{"compound": "AgTaO3", "space_group": "Pm-3m", "method": "HSE06@PBE", "calculated smallest direct gap [eV]": 4.151}
{"compound": "rutile germanium dioxide", "system": "+1.6% biaxial strain in the (001) plane", "method": "HSE06@PBE", "calculated smallest direct gap [eV]": 3.722, "experimental value": "unstrained GeO2 (rutile, P42/mnm): band gap 4.68 eV (10 K, optical absorption)"}